{"compound": "hexagonal Ge2Bi2Te5", "space_group": "P-3m1", "system": "-1.5% biaxial strain in the (0001) plane", "method": "r2SCAN+rVV10", "calculated smallest valence-to-conduction band gap at the same k-point [eV]": 0.783}
{"compound": "Cu3Pt", "space_group": "No. 166", "method": "PBEsol", "remark": "doubtful", "lattice constant c [Å]": 24.99}
{"compound": "Ba2ZrNbO6", "space_group": "P4/mmm", "system": "-3% uniaxial strain along [001]", "method": "revPBE", "DOS near EF (about ±0.2 eV) [states/eV per atom]": 0.222, "energy relative to the unstrained structure [meV per atom]": 11.13, "uniaxial stress σ (positive in tension) [GPa]": -8.390}
{"compound": "K3Li3PAs", "space_group": "R3m", "method": "PBE", "remark": "doubtful", "hole effective mass (harmonic mean over directions) [m_0]": 1.807}
{"compound": "Pb2SeTe", "space_group": "R-3m", "method": "MS2", "calculated smallest valence-to-conduction band gap at the same k-point [eV]": 0.531, "observed": "PbSe0.5Te0.5 (alloy, Fm-3m): band gap 0.3 eV (300 K, optical gap)"}
{"compound": "HfPtSe4", "space_group": "No. 12", "system": "+2% biaxial strain in the (100) plane", "method": "r2SCAN+rVV10", "energy relative to the unstrained structure [meV per atom]": 6.986, "mean in-plane stress σ∥ (positive = tensile) [GPa]": 2.386}
{"compound": "alpha-NaH2N", "space_group": "Fddd", "method": "PBEsol", "volume per atom [Å3/atom]": 11.1, "observed": "volume 11.79 Å³/atom (diffraction)"}
{"compound": "LiLu2Pt", "space_group": "No. 225", "method": "LDA", "DOS near EF (about ±0.2 eV) [states/eV per atom]": 0.706, "Fermi velocity averaged over the Fermi surface [10⁵ m/s]": 3.156}
{"compound": "LiS2Y", "space_group": "No. 166", "method": "PBEsol", "C33 [GPa]": 77.51, "C44 [GPa]": 24.65, "Voigt-Reuss-Hill Poisson ratio ν_VRH": 0.241, "longitudinal wave speed cL in a polycrystal [km/s]": 5.333, "transverse sound velocity vt of the polycrystalline aggregate [km/s]": 3.114, "Debye temperature ΘD from the average sound velocity [K]": 381.3}
{"compound": "S4SnW", "space_group": "No. 187", "method": "PBE+D3(BJ)", "E_form [eV atom⁻¹]": -0.48}
{"compound": "SrO", "space_group": "P4/nmm", "method": "MACE-MPA-0 (machine-learned potential)", "volume per atom [Å3/atom]": 18.5, "observed": "SrO (Fm-3m): volume 17.18 Å³/atom (diffraction)"}
{"compound": "ordered Cd0.5Hg0.5Se", "space_group": "No. 156", "system": "-3% biaxial strain in the (11-20) plane", "method": "Stillinger-Weber (force field)", "remark": "without LO-TO splitting", "ω_max(Γ) [cm-1]": 258}
{"compound": "ordered Sn0.125Ge0.125Si0.75", "space_group": "No. 160", "system": "at 3 GPa", "method": "PBEsol", "calculated energy gap [eV]": 0.15}
{"compound": "InBN2", "space_group": "P3m1", "system": "at 6 GPa", "method": "HSE06@PBE", "calculated energy gap [eV]": 1.88}
{"compound": "S", "space_group": "No. 152", "method": "PBE+D3(BJ)+SOC", "volume per atom [Å3/atom]": 22.6, "observed": "S (Fddd): volume 26.15 Å³/atom (293 K, diffraction)"}
{"compound": "AgCuRu", "space_group": "No. 107", "system": "+1.5% biaxial strain in the (110) plane", "method": "r²SCAN", "DOS near EF (about ±0.2 eV) [states/eV per atom]": 0.843, "Fermi velocity averaged over the Fermi surface [10⁵ m/s]": 4.091}
{"compound": "LiGaO2", "space_group": "P63/mmc", "method": "r²SCAN", "calculated smallest valence-to-conduction band gap at the same k-point [eV]": 3.549, "observed": "LiGaO2 (Pna21): band gap 5.2 eV"}
{"compound": "TaPtS3Se", "system": "sheet, +2% biaxial strain in its plane", "method": "r²SCAN", "electron work function [eV]": 5.00}
{"compound": "ordered AlP0.5As0.5", "space_group": "No. 160", "system": "+2.25% biaxial strain in the (11-20) plane, other dimensions held", "method": "PBEsol", "remark": "without LO-TO splitting", "ω_max(Γ) [cm-1]": 392}
{"compound": "Mn3O7Zn", "space_group": "No. 148", "method": "PBEsol", "volume per atom [Å3/atom]": 10.6}
{"compound": "layered LiCoO2", "space_group": "R-3m", "system": "+4.5% uniaxial strain along [0001]", "method": "GW (G0W0 from PBEsol)", "calculated energy gap [eV]": 1.84}
{"compound": "MgSnO3", "space_group": "R3c", "system": "at 5 GPa", "method": "r²SCAN", "ρ_calc [g/cc]": 5.860, "average distance from each atom to its closest neighbor [Å]": 2.014, "shortest Sn–X distance (X any atom) [Å]": 2.020}
{"compound": "AsCuHg", "space_group": "No. 129", "method": "vdW-DF-C09", "calculated energy gap [eV]": 0.00}
{"compound": "Hf2NbY", "space_group": "No. 25", "method": "PET-OMAD-S (machine-learned potential)", "E_form [eV atom⁻¹]": 0.21}
{"compound": "IrAsI", "system": "sheet, +1.5% biaxial strain in its plane", "method": "PET-OMat-S (machine-learned potential)", "energy relative to the unstrained structure [meV per atom]": 4.297, "avg. in-plane σ2D (tension > 0) [N/m]": 1.016}
{"compound": "HfN3Nb2", "space_group": "No. 139", "method": "LAK", "DOS near EF (about ±0.2 eV) [states/eV per atom]": 0.276}
{"compound": "C6Nb5Ta", "space_group": "No. 174", "system": "+2% biaxial strain in the (0001) plane", "method": "RPBE", "DOS near EF (about ±0.4 eV) [states/eV per atom]": 0.537}
{"compound": "Al2B5InN8", "space_group": "No. 119", "method": "PET-OMat-S (machine-learned potential)", "C44 [GPa]": 129.1, "Voigt-Reuss-Hill Poisson ratio ν_VRH": 0.272, "empirically predicted hardness HV [GPa]": 19.66, "longitudinal wave speed cL in a polycrystal [km/s]": 9.955, "transverse sound velocity vt of the polycrystalline aggregate [km/s]": 5.572, "Debye temperature ΘD from the average sound velocity [K]": 912.4}
{"compound": "Ca2CoAg", "space_group": "P4/mmm", "method": "PBEsol", "E_form [eV atom⁻¹]": 0.13}
{"compound": "ISe8V2", "space_group": "No. 97", "system": "-0.75% uniaxial strain along [110]", "method": "PBE", "energy relative to the unstrained structure [meV per atom]": 0.055, "uniaxial stress σ (positive in tension) [GPa]": -0.111}
{"compound": "W2Mo", "space_group": "Fmmm", "system": "-1.5% uniaxial strain along [100]", "method": "PBE", "volume per atom [Å3/atom]": 15.9}
{"compound": "TiSiC2", "space_group": "P63mc", "method": "PBEsol", "C33 [GPa]": 365.8, "C44 [GPa]": 33.93, "Voigt-Reuss-Hill Poisson ratio ν_VRH": 0.331, "longitudinal wave speed cL in a polycrystal [km/s]": 8.903, "transverse sound velocity vt of the polycrystalline aggregate [km/s]": 4.476, "Debye temperature ΘD from the average sound velocity [K]": 660.5}